1. orthorhombic yttrium indium aluminum nitride (YInAlN3) (Imm2): LDA (remark: doubtful: it includes the strain energy of another functional's geometry) formation energy -1.27 eV/atom
2. In2PSb (R3m): PET-MAD-S 1.6 (machine-learned potential) formation energy -0.24 eV/atom
3. HgSbO2 (R-3m): r2SCAN (remark: doubtful: it includes the strain energy of another functional's geometry) formation energy -0.73 eV/atom
4. hexagonal Ag6CTe (P-6m2): PBEsol (remark: doubtful: it includes the strain energy of another functional's geometry) formation energy 0.73 eV/atom
5. trigonal AlB3N3As (P3m1): r²SCAN+rVV10 (remark: doubtful: it includes the strain energy of another functional's geometry) formation energy -0.16 eV/atom
6. δ-niobium(III) nitride: SevenNet-l3i5 (machine-learned potential) formation energy -0.90 eV/atom; vs observed: NbN (hexagonal): formation enthalpy -55.9 kcal/mol (298 K)
7. rhombohedral ordered Sn0.25Si0.75 (R3m): PBEsol formation energy 0.13 eV/atom
8. orthorhombic intermetallic Ru2CoRh (Pmm2): r2SCAN (remark: not the ground state; doubtful: it includes the strain energy of another functional's geometry) formation energy 0.11 eV/atom
9. FeTi2P2Cl2 (Cm): PBEsol (remark: doubtful) formation energy -0.88 eV/atom
10. monoclinic intermetallic CrMnPt2Cd2 (Pm): PBE formation energy 0.06 eV/atom
11. tetragonal ZrSn2GeO8 (I-4): PBEsol (remark: doubtful: it includes the strain energy of another functional's geometry) formation energy -2.11 eV/atom
12. EuGe2-type calcium disilicide (P-3m1): PBE formation energy -0.36 eV/atom; vs observed: CaSi2 (6-layer polytype, R-3m): formation enthalpy -113.4 kJ/mol (powder, 298 K, Knudsen effusion mass spectrometry and microbalance)
13. hexagonal manganese monotelluride (P63/mmc): LDA formation energy 0.11 eV/atom; vs observed: formation enthalpy -109 kJ/mol, or -0.563 eV per atom (at 298 K, from electromotive forces at 300–450 K)
14. hexagonal thallium silver selenide (Tl5AgSe3) (P-62m): r2SCAN (remark: doubtful: it includes the strain energy of another functional's geometry) formation energy -0.27 eV/atom
15. Al3C2Si (P63/mmc): SevenNet-l3i5 (machine-learned potential) (remark: doubtful: it relaxed to a cell whose proportions differ from the given one's by over 8%) formation energy 0.23 eV/atom
16. HfZr3O8 (P1): PBE (remark: doubtful: it includes the strain energy of another functional's geometry) formation energy -3.46 eV/atom